PBE0@PBE run on MoSeTe [P-3m1], sheet, 2 layers finished: calculated E_g = 1.7 eV
DFT-PBEsol run on orthorhombic MgGeN2 [Pna21] finished: cell volume per atom = 12 Å^3/atom
DFT-r2SCAN run on cubic Laves phase LuAl2 [Fd-3m], neutral v(Lu) defect, 24-atom cell finished: electronic DOS in a window of about ±0.4 eV centered on the Fermi energy = 0.400 states/eV per atom
DFT-PBEsol run on ZnP2 [P41212], (001) surface, 18.4 Å film finished: E_vac − E_CBM = 3.6 eV
DFT-PBEsol run on TiAl2 [Cmmm] finished: cell length a = 3.903 Å, b = 12.06 Å, c lattice constant = 3.972 Å; vs experiment: a = 3.959, b = 12.094 Å (diffraction, on the paper's own axes)
r2SCAN+rVV10 run on bcc W, (111) surface plane, 3.6 Å film finished: electronic DOS in a window of about ±0.2 eV centered on the Fermi energy = 1.500 states/eV per atom
PET-OMat-S+D3(BJ) (machine-learned potential) run on InGaMgO4 [R3m], Sn(In) defect, 1 in 4 finished: substitution energy E_sub = 0.8 eV
DFT-PBEsol run on RuIr [P4/mmm], (110) surface plane, 7.6 Å film finished: electronic DOS in a window of about ±0.2 eV centered on the Fermi energy = 1.152 states/eV per atom
PBE+D3(BJ) run on NaAg2SbS4 [I-42m], (100) surface, 6.1 Å film finished: ionization potential = 5.1 eV
MACE-MPA-0 (machine-learned potential) run on PdNiSi2 [P21] (remark: without LO-TO splitting) finished: highest optical phonon frequency at Γ = 323 cm^-1
DFT-PBEsol run on Al2SiO5 [Cmcm], (001) surface plane, 4.5 Å film finished: E_vac − E_CBM = 2.4 eV
DFT-PBEsol run on In2AlSb3 [P3m1], neutral v(Al) defect, 24-atom cell, from the pure elements (remark: doubtful) finished: defect formation enthalpy ΔH_f = 2.0 eV
MACE-MPA-0 (machine-learned potential) run on NbWGeSi3 [Amm2] finished: Voigt–Reuss–Hill shear modulus = 148.1 GPa, E_Hill = 362.1 GPa, Poisson's ratio ν_H in the Hill approximation = 0.223, longitudinal wave speed c_L in a polycrystal = 7.034 km/s, S-wave velocity of the polycrystalline material = 4.202 km/s, θ_D^el = 570.3 K
DFT-PBEsol run on Al8C3Si3 [P1] finished: cell length a = 3.485 Å, b = 6.253 Å, c lattice constant = 9.752 Å
DFT-PBE run on TaNi3 [Pmmn], (100) surface plane, 4.3 Å film finished: surface energy = 2.2 J m⁻²
DFT-r2SCAN run on In [R-3m] finished: cell volume per atom = 27 Å^3/atom; vs experiment: In (I4/mmm): volume = 25.49 Å³/atom (diffraction)
DFT-PBEsol run on RbW2O6 [Fm-3m], neutral W(i) defect, 36-atom cell, from the pure elements (remark: doubtful) finished: defect formation enthalpy ΔH_f = 6.8 eV
DFT (LDA) run on 2H-WTe2, sheet, 1 layer finished: E_vac − E_CBM = 3.8 eV
PBE0 run on Cu2O [Pn-3m] finished: calculated max. energy gap near E_F = 2.685 eV, calculated E_LUMO − E_HOMO = 2.685 eV; vs experiment: band gap = 2.16 eV
DFT-PBEsol run on K2Sb2HfS6 [P-3], (10-10) surface, 5.9 Å film finished: surface energy = 0.4 J m⁻²
DFT-PBE run on MnRuP2 [Pmc21], (010) surface plane, 6.1 Å film finished: WF = 4.2 eV
DFT-r2SCAN run on CSi7 [Amm2], neutral O(i) defect, 32-atom cell finished: maximum displacement of a host atom from its unrelaxed position = 0.384 Å
DFT-r2SCAN run on Hf2Ge [I4/mcm] finished: electronic DOS in a window of about ±0.4 eV centered on the Fermi energy = 0.379 states/eV per atom
DFT-PBEsol run on HfTiSi4 [Amm2], (010) surface plane, 5.4 Å film finished: electronic DOS in a window of about ±0.2 eV centered on the Fermi energy = 0.825 states/eV per atom